OFR2 predicts that Co<sub>4</sub>Ga<sub>2</sub>MgTa (P4/mmm) (+2.25% [110] uniaxial strain, lateral dimensions fixed) has a magnetic moment of 0.2 μB/atom.
DFT (PBEsol) gives Cu<sub>3</sub>Rh (I4/mmm) ([100]–[001] shear strain: +1.2%) a density of states within about 0.2 eV of the Fermi level of 0.702 states/eV per atom, a mean Fermi velocity of 2.200 10⁵ m/s, an energy relative to the unstrained cell of 0.555 meV/atom and a shear stress of 1.179 GPa.
HSE06 hybrid DFT gives ordered Cd<sub>0.2</sub>Zn<sub>0.8</sub>Se<sub>0.8</sub>Te<sub>0.2</sub> (R3m) (ε<sub>biax</sub> = +2% in the (0001) plane) a calculated smallest direct gap of 0.798 eV, an energy relative to the unstrained cell of 5.957 meV/atom and a mean in-plane stress, positive in tension of 2.018 GPa.
DFT (PBEsol) gives GdSH (P4/nmm) a volume of 15 Å³/atom.
v2-sregTM predicts that SrCoGaO6 (P-31m) has a calculated band gap of 0.0 eV.
GLLB-SC gives SeO2Cl2 (Fdd2) (at 4 GPa) (remark: doubtful) a hole mass (harmonic mean over directions) of 2.889 m_e.
BEEF-vdW predicts that Nb3Co2NiSi3 (P3m1) has a volume of 15 Å³/atom.
HSE06 hybrid DFT predicts that Pt2FeCo (Imm2) has a magnetic moment of 1.6 μB/atom.
r2SCAN+D3(BJ) predicts that C2H6N10S2 (P-1) (+1% biaxial strain in the (001) plane, other dimensions held) has a calculated smallest direct gap of 2.565 eV.
PBEsol+U predicts that Ba<sub>2</sub>NiO<sub>6</sub>Re (Fm-3m) has a magnetic moment of 0.2 μB/atom. When it is measured, the saturation moment per atom is 0.1 μB.
PET-OMat-S (machine-learned potential) predicts that V4CrMn (P4/mmm) (+1.2% biaxial strain in the (100) plane) has an energy relative to the unstrained cell of 4.028 meV/atom and a mean in-plane stress, positive in tension of 4.267 GPa.
DFT (PBEsol) predicts that RuCoNiCu2Al5 (Amm2) (-2.4% uniaxial strain along [001]) has a density of states within about 0.2 eV of the Fermi level of 0.300 states/eV per atom, a largest spin moment on one atom of 0.000 μB, an energy relative to the unstrained cell of 4.974 meV/atom and a uniaxial stress, positive in tension of -5.395 GPa.
r2SCAN meta-GGA gives LaRuIrAsP (C222) a lattice constant a of 5.700 Å, a lattice constant b of 11.54 Å, a lattice constant c of 5.710 Å, a density of 9.516 g/cm³ and a mean distance to the nearest neighbour of 2.532 Å.
SevenNet-l3i5 (machine-learned potential) predicts that MoMnIrGe (F-43m) (+2% uniaxial strain along [001]) has an energy relative to the unstrained cell of 0.254 meV/atom and a uniaxial stress, positive in tension of 0.211 GPa.
r2SCAN+SOC predicts that L10 NiPt (P4/mmm) (-1.2% biaxial strain in the (100) plane) has a density of states within about 0.2 eV of the Fermi level of 0.997 states/eV per atom, a largest spin moment on one atom of 0.845 μB and a largest orbital moment on one atom, in size of 0.064 μB. Experimentally, unstrained Ni0.5Pt0.5 (alloy, Fm-3m) has an ordered moment of 0.28 μB (for Ni, magnetic diffuse neutron scattering).
r2SCAN meta-GGA gives Au<sub>4</sub>Ni<sub>3</sub> (I4/mmm) (↑↓↑↓ spin stacking of (110) planes) a magnetic moment of 0.0 μB/atom.
HSE06+D3(BJ) gives C6H9N3S2 (P21) (+3% biaxial strain in the (001) plane, other dimensions held) (remark: doubtful: the cell isn't fully relaxed) a calculated band gap of 2.9 eV.
DFT (PBEsol) predicts that GeO<sub>8</sub>Ti<sub>2</sub>Zr (Cm) (pressure: 5 GPa) has a calculated band gap of 2.6 eV.
HSE06+D3 predicts that C<sub>7</sub>H<sub>7</sub>ClN<sub>2</sub>S (P-1) (pressure: 2 GPa) has a calculated smallest direct gap of 4.384 eV.
DFT-LDA predicts that As<sub>7</sub>BiO<sub>12</sub> (P1) (remark: doubtful: it includes the strain energy of another functional's geometry) has a formation energy of -1.3 eV/atom.
SOGGA gives ordered Ba<sub>0.5</sub>Sr<sub>0.5</sub>Co<sub>2</sub>P<sub>4</sub> (P4/mmm) (pressure: 6 GPa) a density of states within about 0.4 eV of the Fermi level of 0.538 states/eV per atom.
DFT (PBEsol) gives Au<sub>3</sub>Mn<sub>2</sub>Pt<sub>3</sub> (Pmmm) a density of 17.31 g/cm³, a mean distance to the nearest neighbour of 2.758 Å, a lattice constant a of 3.963 Å, a lattice constant b of 4.002 Å, a lattice constant c of 7.776 Å and a mean distance from the Pt site to its 12 nearest neighbours of 2.788 Å.
DFT-LDA gives TiSn2VSe3S5 (Pm) a magnetic moment of 0.1 μB/atom.
DFT-LDA predicts that Mg2Al2Se5 (P-3m1) has a hole mass (harmonic mean over directions) of 0.583 m_e.